Simulation summary

Task: estimate the r2SCAN+rVV10 result for BaAu2O4 in Fmmm (spin polarization neglected).
Answer: cell volume per atom 17 Å³/atom
As measured, BaAu2O4 (I41/a) has a volume of 15.14 Å³/atom (diffraction).

Task: estimate the r2SCAN+U result for hexagonal FeScO3.
Answer: cell volume per atom 11 Å³/atom

Q: What does DFT (r2SCAN) give for Pt2MnAl in I4/mmm?
A: The cell volume per atom is 15 Å³/atom.

Task: estimate the HSEsol result for Cu2MgHfTe4 in Cmm2.
Answer: cell volume per atom 24 Å³/atom